ordered Mg₀.₇₅Zn₀.₂₅S in C2/m, monoclinic ((010) plane strained biaxially by +1.2%) was studied in HSE06@PBE, where its calculated band gap equals 2.61 eV.
Within HSE06@PBE, SnC₂O₆ in C2, monoclinic (+2.25% shear deformation between [001] and [010]) is found to have a calculated band gap of 4.62 eV.
Within rSCAN, CuAl2-type CrSb₂ (NM calculation) is found to have a calculated band gap of 0.00 eV. Measurements on CrSb2 (marcasite, Pnnm) find a band gap of 0.07 eV.
Within DFT-PBEsol, CaCdZnO₃ in P3m1, trigonal ((0001) plane strained biaxially by -3%) is found to have a calculated band gap of 0.57 eV.
Within DFT (LDA), cubic SrTiO₃ (external pressure of 4 GPa) is found to have a calculated band gap of 1.82 eV. Experimentally, SrTiO3 (Pm-3m) at ambient pressure has a band gap of 3.2 eV (bulk).
SnCdS2 in P4mm (at 0.5 GPa) was studied in DFT (LDA), where its calculated band gap equals 0.00 eV.
Within DFT (LDA), WNbCo₆ in P4/mmm, tetragonal (+3.6% biaxial strain in (001), no Poisson relaxation) is found to have a calculated band gap of 0.00 eV.
Within HSE06@PBE, TaIrS4 in Pmn21 (+0.8% biaxial strain in the (001) plane) (remark: doubtful: the step to a band edge, which was taken from another method's bands, may not hold here) is found to have a calculated band gap of 1.08 eV.
PbSnZr2O6 in R3m was studied in HSE06@PBE, where its calculated band gap equals 3.71 eV.
Within DFT (r2SCAN), Sn4Ge3Si3 in Imm2 (-0.75% uniaxial strain along [001]) is found to have a calculated band gap of 0.00 eV.
LiAgSe in P4/nmm, tetragonal was studied in PBE0, where its calculated band gap equals 1.67 eV.
BeZn₃S₄ in P3m1, trigonal ((11-20) plane strained biaxially by +2%) was studied in GW (G0W0 from PBEsol), where its calculated band gap equals 3.51 eV.
Mg₂ScTa in Pmm2, orthorhombic ((001) plane strained biaxially by +2.4%) was studied in DFT (r2SCAN), where its calculated band gap equals 0.00 eV.
Al7Te10 in R32 was studied in HSE06@PBE, where its calculated band gap equals 2.19 eV.
Within DFT-PBEsol, Y3InN4 in Pmmm is found to have a calculated band gap of 0.72 eV.
V₂SbTe in P-6m2, hexagonal was studied in hybrid DFT (HSE06) (remark: not the ground state), where its calculated band gap equals 0.00 eV.
ZnSnSb2 in I-42d (at 4 GPa) was studied in DFT-PBEsol, where its calculated band gap equals 0.16 eV. Measurements on ZnSnSb2 (chalcopyrite, I-42d) at ambient pressure find a band gap of 0.4 eV (298 K).
Within DFT-PBE, Pt₃PdGe₂Si₂ in Pm, monoclinic ((001) plane strained biaxially by +3%) is found to have a calculated band gap of 0.00 eV.
ordered Ta₁.₅Nb₀.₅O₅ in Amm2, orthorhombic (+0.5% [100] uniaxial strain) was studied in DFT-PBEsol, where its calculated band gap equals 2.68 eV.
Ba₂CaWS₆ in I4/m, tetragonal was studied in rSCAN, where its calculated band gap equals 0.37 eV.
Within HSEsol, a two-dimensional crystal of ordered AsSeBr₀.₂₅Cl₀.₂₅I₀.₅ (uniaxial strain of +1.5% parallel to the shortest primitive vector) (remark: doubtful: the k-points may have missed a band edge, or a crossing of bands) is found to have a calculated band gap of 1.84 eV.
SrZrO₃ in Imma, orthorhombic was studied in DFT (LDA), where its calculated band gap equals 1.21 eV.
Within HSE06+D3(BJ), a two-dimensional crystal of GeSSe (biaxially strained in plane by +2%) is found to have a calculated band gap of 0.88 eV.
TiWN₂ in P-6m2, hexagonal (+2% biaxial strain in (0001), no Poisson relaxation) was studied in rev-vdW-DF2, where its calculated band gap equals 0.00 eV.